Computed values

CsCdN$_3$O$_6$ [R3, no. 146] by DFT-PBEsol (remark: without LO-TO splitting) => highest phonon wavenumber at q = 0 (without LO–TO splitting) 1384 cm^-1
NbMo [Cmmm, no. 65] by DFT (LDA) (remark: without LO-TO splitting) => highest phonon wavenumber at q = 0 (without LO–TO splitting) 257 cm^-1
Ti$_2$MoC$_2$Si [P6$_3$mc, no. 186] by PET-MAD-S 1.6 (machine-learned potential) (remark: without LO-TO splitting) => highest phonon wavenumber at q = 0 (without LO–TO splitting) 634 cm^-1
In$_3$AlO$_6$ [R3, no. 146], (0001) biaxial strain, ε = -3.6% by PBE+D3(BJ) (remark: without LO-TO splitting) => highest phonon wavenumber at q = 0 (without LO–TO splitting) 671 cm^-1
α-Co [P6$_3$/mmc, no. 194] by DFT-r2SCAN (remark: without LO-TO splitting) => highest phonon wavenumber at q = 0 (without LO–TO splitting) 120 cm^-1
hcp Ru [P63/mmc] by CHGNet 0.3.0 (machine-learned potential) (remark: without LO-TO splitting) => highest phonon wavenumber at q = 0 (without LO–TO splitting) 99 cm^-1
Hf$_2$ZrTiO$_8$ [C222, no. 21], (001) biaxial strain, ε = +0.5% by DFT-PBEsol (remark: without LO-TO splitting) => highest phonon wavenumber at q = 0 (without LO–TO splitting) 820 cm^-1
AlAg [R$\bar{3}$m, no. 166] by SevenNet-0 (machine-learned potential) (remark: without LO-TO splitting) => highest phonon wavenumber at q = 0 (without LO–TO splitting) 265 cm^-1
Ag$_3$Hg$_3$Sn$_2$ [Pmm2, no. 25] by PET-OMAD-S (machine-learned potential) (remark: without LO-TO splitting) => highest phonon wavenumber at q = 0 (without LO–TO splitting) 144 cm^-1
NbAlN2 [P-3m1] by MACE-MPA-0 (machine-learned potential) (remark: without LO-TO splitting) => highest phonon wavenumber at q = 0 (without LO–TO splitting) 652 cm^-1
cubic WO$_3$, ε = -3% along [110], all other strain components zero by DFT-r2SCAN (remark: without LO-TO splitting) => highest phonon wavenumber at q = 0 (without LO–TO splitting) 676 cm^-1
HfSi$_2$ [Fddd, no. 70] by DFT-PBE (remark: without LO-TO splitting) => highest phonon wavenumber at q = 0 (without LO–TO splitting) 369 cm^-1
Pb$_4$SSe$_2$Te [Pmmm, no. 47] by PET-OMat-S (machine-learned potential) (remark: without LO-TO splitting) => highest phonon wavenumber at q = 0 (without LO–TO splitting) 164 cm^-1
GaAlPSb [R3m, no. 160], +3% biaxial (10$\bar{1}$0) strain at constant perpendicular cell length by PET-OMat-S (machine-learned potential) (remark: without LO-TO splitting) => highest phonon wavenumber at q = 0 (without LO–TO splitting) 345 cm^-1
Si$_3$H [P$\bar{3}$m1, no. 164], (0001) biaxial strain, ε = -1% by rev-vdW-DF2 (remark: without LO-TO splitting) => highest phonon wavenumber at q = 0 (without LO–TO splitting) 2113 cm^-1
YSc$_2$N$_3$ [Immm, no. 71], external pressure of 6 GPa by PET-OMAD-S (machine-learned potential) (remark: without LO-TO splitting) => highest phonon wavenumber at q = 0 (without LO–TO splitting) 571 cm^-1
AlB$_2$ [P6/mmm, no. 191], (10$\bar{1}$0) biaxial strain, ε = +2.25% by DFT (LDA) (remark: without LO-TO splitting) => highest phonon wavenumber at q = 0 (without LO–TO splitting) 992 cm^-1; vs measured: unstrained AlB2 (hexagonal AlB2-type, P6/mmm): highest zone-centre phonon 980 cm⁻¹ (Raman scattering)
LaYGa$_2$O$_6$ [P4/mmm, no. 123] by MACE-MPA-0 (machine-learned potential) (remark: without LO-TO splitting) => highest phonon wavenumber at q = 0 (without LO–TO splitting) 717 cm^-1
GeSiN2 [R3m] by PBE+D3(BJ) (remark: without LO-TO splitting) => highest phonon wavenumber at q = 0 (without LO–TO splitting) 903 cm^-1
SbInS$_2$ [P$\bar{6}$m2, no. 187] by DFT-PBEsol (remark: without LO-TO splitting) => highest phonon wavenumber at q = 0 (without LO–TO splitting) 282 cm^-1
MgCdS2 [R-3m], -1.6% uniaxial strain along [11-20] by DFT-PBE (remark: without LO-TO splitting) => highest phonon wavenumber at q = 0 (without LO–TO splitting) 276 cm^-1
NaNbS$_2$ [P6$_3$/mmc, no. 194], -3.6% biaxial (10$\bar{1}$0) strain at constant perpendicular cell length by DFT-PBE (remark: without LO-TO splitting) => highest phonon wavenumber at q = 0 (without LO–TO splitting) 432 cm^-1
Ba$_2$LiGaO$_4$ [P4/mmm, no. 123] by SevenNet-0 (machine-learned potential) (remark: without LO-TO splitting) => highest phonon wavenumber at q = 0 (without LO–TO splitting) 821 cm^-1
InBN$_2$ [P3m1, no. 156] by SevenNet-l3i5 (machine-learned potential) (remark: without LO-TO splitting) => highest phonon wavenumber at q = 0 (without LO–TO splitting) 1098 cm^-1